Computed values

compound & space group & system & lab value & method & remark & atomic volume [Å3/atom] \\
\hline
TiMgGa & P63/mmc & - & - & PET-MAD-S 1.6 (machine-learned potential) & - & 17.1 \\
wolframite-type MgMoO$_4$ & P2/c, no. 13 & - & MgMoO4 (C2/m): volume 13.23 Å³/atom (293 K, diffraction) & SevenNet-0 (machine-learned potential) & - & 11.4 \\
SrAuSnPb & Amm2 & 1 + 1 superlattice & - & r²SCAN & - & 29.2 \\
ZnSiSbAs & Pc & 2 + 2 superlattice & - & HSE & - & 24.4 \\
Hf2AgN & P63/mmc & - & - & OFR2 & - & 15.7 \\
Co$_2$MgNb & Fm$\bar{3}$m, no. 225 & - & - & HSE03 & doubtful & 14.9 \\
C$_2$NbV & Pmmn, no. 59 & periodic 4/4 multilayer & - & SevenNet-l3i5 (machine-learned potential) & - & 10.2 \\
CoGe$_3$NiPdPt$_3$Si$_3$ & P1, no. 1 & periodic 2/2 multilayer & - & HSE & - & 14.0 \\
Hg$_2$MgSSe$_4$TeZn$_3$ & Cm, no. 8 & periodic 2/2 multilayer & - & HSE & - & 26.0 \\
Ru$_4$SiV$_2$Zn & P4/mmm, no. 123 & periodic 1/1 multilayer & - & r²SCAN & - & 13.0 \\
CdHgTe2 & P3m1 & 1 + 1 superlattice & - & GGA-PBEsol & - & 34.4 \\
BiTaO4 & P2/c & - & BiTaO4 (Pnna): volume 13.72 Å³/atom (diffraction) & MACE-MPA-0 (machine-learned potential) & - & 14.0 \\
SeTe$_2$Ti$_3$ & R32, no. 155 & - & - & GGA-PBEsol & - & 19.2 \\
TiNi2SiGe & P4/mmm & 2 + 2 superlattice & - & r²SCAN & - & 13.3 \\
GeIr$_2$NbSiTi & P3m1, no. 156 & periodic 1/1 multilayer & - & r2SCAN+SOC & - & 14.9 \\
Cr$_2$InY$_2$ & Cmmm, no. 65 & - & - & GGA-PBEsol & - & 20.9 \\
Ag2In & Cmcm & - & - & HSEsol & - & 18.3 \\
AgAl$_2$BrS$_3$ & Cm, no. 8 & - & - & GGA-PBEsol & - & 23.0 \\
hexagonal Br$_3$CdCs & - & - & Br3CdCs (P63mc): volume 34.87 Å³/atom (293 K, diffraction) & SOGGA & - & 33.4 \\
Nb2Ta2Co6AgIr & R3m & 2 + 2 superlattice & - & r²SCAN & - & 14.0 \\
BaCaSi$_4$ & P6/mmm, no. 191 & periodic 1/1 multilayer & - & optPBE-vdW & - & 23.2 \\
Mo$_2$Nb$_3$TaTi & R3m, no. 160 & periodic 1/1 multilayer & - & GGA-PBEsol & - & 16.6 \\
CoOs$_3$Sc$_2$ & R$\bar{3}$m, no. 166 & - & - & HSE & - & 15.9 \\
AsCu$_2$PZr$_8$ & P422, no. 89 & periodic 1/1 multilayer & - & PET-OMat-S (machine-learned potential) & - & 19.2 \\